Computed values

Al8 Cu2 Pt1 Ru1 (space group C2, No. 5) ((001) plane strained biaxially by +1%) was studied in DFT-PBE, where its theoretical band gap equals 0.00 eV. Experiment gives Cu2O (Pn-3m) a band gap of 2.0 eV (0 K). cuprite (Cu₂O) was studied in GW (G₀W₀@PBE), where its theoretical band gap equals 0.93 eV. Co3 Ta1 (space group R3̄m, No. 166) ((0001) plane strained biaxially by -1.2%) was studied in DFT-PBEsol, where its out-of-plane strain normal to (0001) equals 0.756 %. S1 Sb1 Sc1 Te2 (space group R3m, No. 160) was studied in PBE+D3(BJ), where its average volume per atom equals 27.2 Å³/atom. Sn5Ge11 (space group Pm) (+1.6% biaxial strain in the (001) plane) was studied in DFT-r2SCAN, where its cell length a equals 7.416 Å, its unit-cell parameter b equals 4.281 Å, its cell parameter along the c axis equals 13.75 Å, its density ρ equals 5.295 g/cm^3, its mean NN distance equals 2.535 Å and its minimum first-shell distance around Ge equals 2.457 Å. Within DFT (LDA), antifluorite K₂Se (space group Fm3̄m, No. 225) is found to have a static k value of 5.8. MgCr2O4 (space group I41/amd) (+3% biaxial strain in the (001) plane) was studied in DFT-r2SCAN, where its conduction-band effective mass equals 0.92 m_e. In experiments on Pt3Fe (Pm-3m), the volume is 14.42 Å³/atom (diffraction). Within MACE-MPA-0 (machine-learned potential), L12 Pt₃Fe (remark: not the ground state) is found to have an average volume per atom of 15.0 Å³/atom. Within HSEsol, In1 N3 Sc2 (space group P3̄m1, No. 164) is found to have a theoretical band gap of 1.46 eV. Within MACE-MPA-0 (machine-learned potential), Ge1 N4 Pb2 Zr1 (space group Cm, No. 8) (at p = 5 GPa) is found to have an average volume per atom of 15.9 Å³/atom. CdHgSSe (space group R3m) (at 2 GPa) was studied in DFT-PBE (remark: without LO-TO splitting), where its maximum zone-center phonon frequency (no LO-TO splitting) equals 247 1/cm. SnHfO4 (space group P-421m) (-3% uniaxial strain along [110]) was studied in SevenNet-0 (machine-learned potential), where its elastic strain energy equals 11.84 meV per atom and its tension-positive uniaxial stress equals -10.14 GPa. Within DFT-PBEsol, C3 Nb1 Ta1 V1 (space group C2/m, No. 12) (C2/m atomic arrangement with 56% mixed pairs) is found to have a density of states within about 0.4 eV of the Fermi energy of 0.421 states/eV per atom and a total energy minus that of the C2/m configuration in which 67% of pairs are unlike of 0.656 meV per atom. Hf1 N3 Nb1 Zr1 (space group I4mm, No. 107) ((110) plane strained biaxially by -2%) was studied in DFT (LDA), where its theoretical band gap equals 0.00 eV. Within DFT-PBEsol, Ge1 N4 Si2 (space group Pm, No. 6) ((001) plane strained biaxially by -2.4%) is found to have an average volume per atom of 10.8 Å³/atom. antiperovskite Ni₃ZnC was studied in rSCAN, where its density of states within about 0.2 eV of the Fermi energy equals 0.797 states/eV per atom. Within PET-MAD-S 1.6 (machine-learned potential), Li1 S2 Sb1 (space group R3m, No. 160) is found to have an average volume per atom of 24.9 Å³/atom. Within WC, Al1 As2 Ga2 N2 Sb1 (space group P3m1, No. 156) is found to have an average volume per atom of 17.4 Å³/atom. In2GaAlO6 (space group R3) was studied in DFT-PBEsol, where its heat of formation equals -2.06 eV atom⁻¹. Within SevenNet-l3i5 (machine-learned potential), O6 Pb1 Sr2 Ti1 (space group Fm3̄m, No. 225) is found to have a frequency of the lowest Γ-point optical mode (negative values denote imaginary frequencies) of -166.1 1/cm. Mn2 Pb1 Sb1 (space group P6̄m2, No. 187) was studied in PET-OMat-S (machine-learned potential) (remark: without LO-TO splitting), where its maximum zone-center phonon frequency (no LO-TO splitting) equals 208 1/cm. Within DFT-PBE, O8 Ru1 V3 (space group Cmmm, No. 65) (uniaxial strain ε = -1% along [001]) (remark: doubtful) is found to have a density of states within about 0.4 eV of the Fermi energy of 0.540 states/eV per atom, a spin polarization near EF of 44.52 %, a max. atomic spin moment ms of 0.579 μ_B, an elastic strain energy of 0.730 meV per atom and a tension-positive uniaxial stress of -2.212 GPa. Hf1 Mo1 N3 Zr1 (space group P3m1, No. 156) ((0001) plane strained biaxially by +1.2%) was studied in DFT (LDA), where its average volume per atom equals 10.9 Å³/atom. L10 AuCu (space group P4/mmm) (at 3 GPa) was studied in WC, where its theoretical band gap equals 0.00 eV. Within CHGNet 0.3.0 (machine-learned potential), ordered K₁.₅Na₀.₅CrO₄ (space group P3̄m1, No. 164) ((101̄0) plane strained biaxially by -2%) is found to have an elastic strain energy of 1.692 meV per atom and a mean in-plane normal stress in the tension-positive convention of -0.844 GPa. Al1 C1 Hf1 Nb1 (space group P3m1, No. 156) was studied in SevenNet-l3i5 (machine-learned potential), where its heat of formation equals -0.63 eV atom⁻¹. O3 Pb1 Zr1 (space group Amm2, No. 38) (uniaxial strain ε = +0.75% along [010]) was studied in DFT-PBEsol, where its frequency of the lowest Γ-point optical mode (negative values denote imaginary frequencies) equals -70.14 1/cm. As measured, unstrained CuGaSSe (I-42d) has an optical gap of 1.92 eV (temperature not clearly stated, probably 77 K, absorption). CuGaSSe (space group Cc) (+0.75% biaxial strain in the (001) plane) was studied in HSE06+D3(BJ)-ATM, where its theoretical lowest direct band-gap energy E_dir equals 1.497 eV. ordered Mg₀.₃₇₅Cd₀.₂₅Zn₀.₃₇₅Te (space group Cmm2, No. 35) was studied in GLLB-SC, where its theoretical band gap equals 2.45 eV. Experimentally, As1 Ga1 (F-43m) has a Knoop hardness of 750 kgf/mm² (300 K), a longitudinal speed of sound of 5.2 km/s (cubic), a transverse speed of sound of 3.35 km/s (300 K) and a Debye temperature of 344 K (zincblende, 300 K). As1 Ga1 was studied in PET-OMat-S (machine-learned potential), where its hardness (Vickers, empirical estimate) equals 5.789 GPa, its longitudinal wave velocity of the polycrystalline aggregate equals 4.674 km s⁻¹, its speed of sound (shear waves, polycrystal) equals 2.758 km s⁻¹ and its Debye temperature from elastic constants equals 316.2 K. ordered Si₂.₇₅Ge₀.₂₅N₄ (space group P1, No. 1) (uniaxial strain ε = -2% along [001]) was studied in GFN1-xTB (tight binding), where its elastic strain energy equals 3.386 meV per atom and its tension-positive uniaxial stress equals -4.666 GPa. Within r2SCAN+rVV10, a two-dimensional structure of Ge1 Te1 (remark: doubtful) is found to have a conduction-band effective mass of 0.09 m_e.